Calculated properties

Calculations on BiCsO2 (C2/c) with r2SCAN yield a calculated bandgap of 2.74 eV.
With HSE06, we obtain for WMgPb2O6 (R3) a calculated bandgap of 3.46 eV.
Experimentally, In2HgSe4 (I-4) has a band gap of 1.45 eV. With HSE06+D3, we obtain for In2HgSe4 (P-4m2) a calculated bandgap of 0.69 eV.
Calculations on NaLi2PH2 (Pmc21) with r2SCAN yield a calculated bandgap of 2.79 eV.
Measurements on AlPO4 (phase not stated) find an optical gap of 8.1 eV. Calculations on α-quartz-type AlPO4 with DD-r2SCANH yield a calculated bandgap of 10.56 eV.
Calculations on LiClF2 (C2/c) with r2SCAN+rVV10 yield a calculated bandgap of 3.35 eV.
Calculations on Na3SnS3 (R-3) with HSE06 yield a calculated bandgap of 2.66 eV.
With HSE06, we obtain for NbCsCl6 (R-3) a calculated bandgap of 3.37 eV.
With HSE06, we obtain for Th2PON (Amm2) a calculated bandgap of 1.55 eV.
With HSE06, we obtain for ScF3 (Pnma) a calculated bandgap of 8.34 eV.
With HSE06, we obtain for GaAgCs4Te4 (I222) a calculated bandgap of 2.51 eV.
Calculations on HgTiB2O6 (R-3) with r2SCAN+D4 yield a calculated bandgap of 2.58 eV.
Calculations on Pd2SCl2 (I41/amd) with GW (G₀W₀@r2SCAN) yield a calculated bandgap of 1.93 eV.
Calculations on Sr4Al6O11Te (Cm) with HSE06 yield a calculated bandgap of 3.71 eV.
Calculations on Sb4TeSe2 (R3m) with r2SCAN+D4 yield a calculated bandgap of 0.00 eV.
As measured, V2O5 (Pmmn) has a band gap of 2.1 eV. With HSE06, we obtain for beta-V2O5 a calculated bandgap of 2.89 eV.